DFT results

We ran r²SCAN on cubic Rh3Bi2S2 (space group I2_13) and found that its calculated band gap is 0.00 eV. When orthorhombic Ba5NbN5 (space group Pbcm) is calculated with HSE06, the calculated band gap is 1.91 eV. We ran HSE06+D3 on trigonal diindium tritelluride (In2Te3) (space group P-3m1) and found that its calculated band gap is 0.00 eV. Experiment gives In2Te3 (sphalerite, F-43m) a band gap of 1.04 eV. We ran HSE06 on trigonal Mo2TeSe3 (space group P3m1) and found that its calculated band gap is 1.09 eV. In the lab, Mo2TeSe3 (alloy, P63/mmc) shows an optical gap of 1.42 eV (1 layer, photoluminescence peak). When orthorhombic BaTb2Te4 (space group Pnma) is calculated with DD-RSH-CAM (remark: 4f levels left out), the calculated band gap is 1.57 eV. When monoclinic Ag2HgSiTeS3 (space group Cm) is calculated with DD-r²SCANH with spin-orbit coupling, the calculated band gap is 1.24 eV. We ran HSE06 on arsenopyrite-type RuSbS and found that its calculated band gap is 1.55 eV. When tetragonal ZnIn2SnP4 (space group I-42m) is calculated with HSE06+D3, the calculated band gap is 1.69 eV. We ran HSE06 on rhombohedral Ag2AuF (space group R3m) and found that its calculated band gap is 0.00 eV. When double perovskite Ba2MnMoO6 is calculated with HSE06, the calculated band gap is 2.27 eV. When double perovskite La2MgPtO6 is calculated with HSE06, the calculated band gap is 3.97 eV. When triclinic In5SnAs3Te (space group P1) is calculated with r²SCAN+rVV10, the calculated band gap is 0.05 eV.